How well do first-principles methods describe α-TiCl3?

### Lattice constant c
| source | value | notes |
|---|---|---|
| expt. | 17.5 Å | α, BiI3 type |
| expt. | 17.52 Å | α |
| expt. | 17.617 Å | α, 298 K |
| rev-vdW-DF2 | 17.43 Å | calculated |
| PBE+D3(BJ) | 17.52 Å | calculated |
| r2SCAN+D3(BJ) | 17.45 Å | calculated |
| r2SCAN+rVV10 | 17.43 Å | calculated |

### Density
| source | value | notes |
|---|---|---|
| expt. | 2.66 g/cm³ | α, 293 K, pycnometry |
| expt. | 2.71 g/cm³ | α, X-ray diffraction |
| r2SCAN+rVV10 | 2.73 g/cm³ | calculated |
| PBE+D3(BJ) | 2.866 g/cm³ | calculated |
| rev-vdW-DF2 | 2.872 g/cm³ | calculated |

### Volume
| source | value | notes |
|---|---|---|
| expt. | 24.04 Å³/atom | diffraction |
| DFT-LDA | 20.45 Å³/atom | calculated |
| rev-vdW-DF2 | 22.29 Å³/atom | calculated |
| PBE+D3(BJ) | 22.34 Å³/atom | calculated |
| r2SCAN+rVV10 | 22.43 Å³/atom | calculated |
| optB88-vdW | 22.59 Å³/atom | calculated |

### Lattice constant a
| source | value | notes |
|---|---|---|
| expt. | 6.16 Å | α, X-ray diffraction |
| expt. | 6.12 Å | α, BiI3 type |
| expt. | 6.122 Å | α |
| r2SCAN+D3(BJ) | 5.968 Å | calculated |
| r2SCAN+rVV10 | 5.969 Å | calculated |
| rev-vdW-DF2 | 5.952 Å | calculated |
| PBE+D3(BJ) | 5.944 Å | calculated |

### Formation energy
| source | value | notes |
|---|---|---|
| expt. | -721.3 kJ/mol, or -1.869 eV/atom | formation enthalpy, α, 298 K |
| expt. | -714.2 kJ/mol, or -1.851 eV/atom | formation enthalpy, D0_5, 298 K |
| expt. | -172.5 kcal/mol, or -1.87 eV/atom | formation enthalpy, BiI3 type, 298 K |
| rev-vdW-DF2 | -1.79 eV/atom | calculated |
| DFT-LDA | -1.893 eV/atom | calculated |
| PBE+D3(BJ) | -1.716 eV/atom | calculated |
| r2SCAN+rVV10 | -1.983 eV/atom | calculated |